DFT results

1. B2 Bi1 K1 O6 in R-3: DFT (r2SCAN) enthalpy of formation -2.0 eV atom⁻¹
2. Cd3 Se1 Te2 in I-4m2: PBE0 calculated energy gap 2.0 eV
3. Pt2Pd3 in I4/mmm: EAM (force field) minimum optical phonon frequency ω_min at the Γ point (imaginary modes negative) 65.82 cm⁻¹
4. PrAgO in P4/nmm: PBEsol+SOC calculated energy gap 0.0 eV
5. Ni2 S1 Te1 in P-4m2: r2SCAN-L mean density of states in a window of roughly ±0.2 eV centred on EF 0.931 states/eV per atom, Fermi-surface average of vF 3.175 10⁵ m/s
6. Be2 Se5 Zn3 in R3m: DFT (PBEsol) enthalpy of formation -0.7 eV atom⁻¹
7. SnO2 (tin dioxide) in Pbca: DFT (PBEsol) volume 11 Å³/atom; vs experiment: SnO2 (P42/mnm): volume = 11.92 Å³/atom (diffraction)
8. Br6 Ca2 Pb1 in C2/m, -1.2% (001) biaxial strain: DFT-LDA calculated energy gap 3.3 eV
9. Ge3 Pb1 Si1 in Imm2, +3% [010] uniaxial strain: mBEEF mean density of states in a window of roughly ±0.2 eV centred on EF 0.070 states/eV per atom
10. Al1 Ga2 N5 Tl2 in R3m: HSEsol calculated min. direct gap 0.392 eV, harmonic average of the effective mass of holes over crystal directions 0.254 m_e
11. HfN (hafnium nitride) in P63/mmc: DFT (r2SCAN) phonon-limited basal-plane resistivity at 300 K 31.95 uOhm cm, phonon-limited electrical resistivity ρc at 300 K 8.803 uOhm cm, λep 0.427, mean free path of electrons at 300 K 8.380 nm; vs experiment: HfN (cubic, Fm-3m): resistivity = 33 μΩ cm (298 K); HfN (fcc, Fm-3m): resistivity = 33 μΩ cm
12. zinc-blende SiGe, +1.2% (111) biaxial strain: hybrid DFT (HSE06) calculated energy gap 1.1 eV; vs experiment: Si0.5Ge0.5 (alloy, amorphous): optical gap = 1.43 eV (film, hydrogenated a-Si,Ge:H, about 50 at.% Ge, magnetron sputtered, Tauc plot)
13. CsKGa2Pb2 in P4mm: DFT (PBEsol) enthalpy of formation -0.1 eV atom⁻¹
14. La2 S1 Te1 in R3m: DFT (r2SCAN) volume 30 Å³/atom
15. stannite Cu2HgSiTe4, +1.6% [100] uniaxial strain, lateral dimensions fixed: PBE0+SOC calculated min. direct gap 1.184 eV, E_strain 1.614 meV atom⁻¹, uniaxial stress (tension positive) 1.140 GPa
16. Fe1 Sc1 in Pm-3m: r2SCAN+rVV10 calculated energy gap 0.0 eV